Calculated properties

With GGA-PBEsol, we obtain for layered α-AlLiO2 (ε_biax = -1.2% in the (0001) plane) a static relative permittivity of 10.6.

Calculations on Zn2SSe [P3m1] (-3% biaxial strain in the (0001) plane) with GGA-PBE yield a static relative permittivity of 9.5.

With RPBE, we obtain for 3C-SiC [F-43m] a static relative permittivity of 10.4. In the lab, SiC (F-43m) shows a static permittivity of 9.72.

Calculations on B8 MgTe (ε_biax = +1% in the (10-10) plane) with GGA-PBEsol yield a static relative permittivity of 19.7. Measurements on unstrained MgTe (β, wurtzite, P63mc) find a static permittivity of 6.1.

With GGA-PBE, we obtain for AuYO2 [P6_3/mmc] (+3% biaxial strain parallel to (0001), zero out-of-plane strain) a static relative permittivity of 14.3.

With GGA-PBEsol, we obtain for cotunnite SrF2 a static relative permittivity of 10.7. In the lab, SrF2 (fluorite, Fm-3m) shows a static permittivity of 6.5 (298 K).

With GGA-PBE, we obtain for Zn5SSe3Te [Imm2] (ε_biax = +1.6% in the (001) plane) (remark: doubtful) a static relative permittivity of 11.3.

Calculations on MoWS3Se [P3m1] (uniaxial strain ε = -1.5% along [0001]) with PBE+D3(BJ) (remark: doubtful) yield a static relative permittivity of 13.2.

With GGA-PBEsol, we obtain for NaKTe [Pnma] a static relative permittivity of 8.8.

Calculations on Pt2SnS6 [P-31m] (ε_biax = +2% in the (0001) plane) with PBE+D3(BJ) (remark: doubtful) yield a static relative permittivity of 16.0.

With GGA-PBEsol, we obtain for GeSiO4 [Cmmm] (-1.2% uniaxial strain along [100]) a static relative permittivity of 12.3.

Calculations on Al2CS [P3m1] with GGA-PBEsol yield a static relative permittivity of 11.6.

With GGA-PBEsol, we obtain for 2H-AlAgO2 a static relative permittivity of 10.6.

With PBE+D3, we obtain for rock-salt NaCl [Fm-3m] a static relative permittivity of 6.4. As measured, it has a static permittivity of 5.9 (halite, 100 Hz to 10 MHz).

With GGA-PBEsol, we obtain for 2H-GaP (uniaxial strain ε = +1% along [11-20]) (remark: doubtful) a static relative permittivity of 12.4. When unstrained GaP (zincblende, F-43m) is measured, the static permittivity is 11.1 (300 K).

Calculations on ordered MgSe0.75S0.25 [Pm-3m] (shear strain of +3.6% between the [001] and [110] directions) with GGA-PBE yield a static relative permittivity of 23.3.